Computed values

r2SCAN+U gives Ni(ClO3)2 (space group No. 14) a computed least direct gap of 4.21 eV. DFT-HSE06 predicts that Mg4SnW2O12 (space group No. 148) has a computed least direct gap of 4.58 eV and a computed band gap with spin-orbit coupling of 4.44 eV. r2SCANh predicts that Ba3Nb5O14N (space group No. 8) has a computed least direct gap of 1.63 eV and a density of 5.74 g/cm³. DFT-r2SCAN predicts that Hg3MoO6 (space group No. 148) has a computed least direct gap of 1.12 eV and a computed band gap with spin-orbit coupling of 1.00 eV. r2SCAN+U gives CsTlCu2O2 (space group No. 115) a computed least direct gap of 1.64 eV and a computed band gap with spin-orbit coupling of 1.54 eV. r2SCAN+U predicts that CrB4O6N (space group No. 186) has a computed least direct gap of 3.65 eV. DFT-r2SCAN predicts that Al2S3 (space group No. 167) has a computed least direct gap of 3.19 eV. In experiments on Al2S3 (P61), the band gap is 4.1 eV. DFT-HSE06 predicts that Na3PO4 (space group No. 218) has a computed least direct gap of 5.68 eV. DFT-HSE06 predicts that wurtzite AlSb has a computed least direct gap of 1.65 eV. As measured, AlSb (F-43m) has a smallest direct gap of 2.3 eV (300 K). r2SCANh predicts that CaMnO3 (space group Pnma) has a computed least direct gap of 2.44 eV, a density of 4.68 g/cm³ and an energy above competing phases of 9 meV/atom. Experimentally, CaMnO3 (Pnma) has a band gap of 1.55 eV (onset of optical conductivity). HSE06+D3 gives HfNbN3 (space group No. 148) a computed least direct gap of 2.74 eV, a density of 8.89 g/cm³ and an energy above competing phases of 113 meV/atom. DFT-HSE06 gives Ti3TeO8 (space group P2/c) a computed least direct gap of 3.47 eV, a computed band gap with spin-orbit coupling of 3.29 eV, a density of 4.95 g/cm³ and an energy above competing phases of 75 meV/atom. HSE06+D3 predicts that orthorhombic ZnCl2 has a computed least direct gap of 5.57 eV, a density of 3.10 g/cm³ and an energy above competing phases of 5 meV/atom. Measurements on ZnCl2 (Pna21) find a density of 2.98 g/cm³ (δ, calculated from lattice parameters). r2SCAN+rVV10 predicts that KNaAl2Te4 (space group No. 124) has a computed least direct gap of 1.90 eV. DFT-HSE06 gives TlSn2Br5 (space group No. 14) a computed least direct gap of 3.24 eV. r2SCAN+U predicts that BeCoCr4O8 (space group No. 216) has a computed least direct gap of 3.14 eV.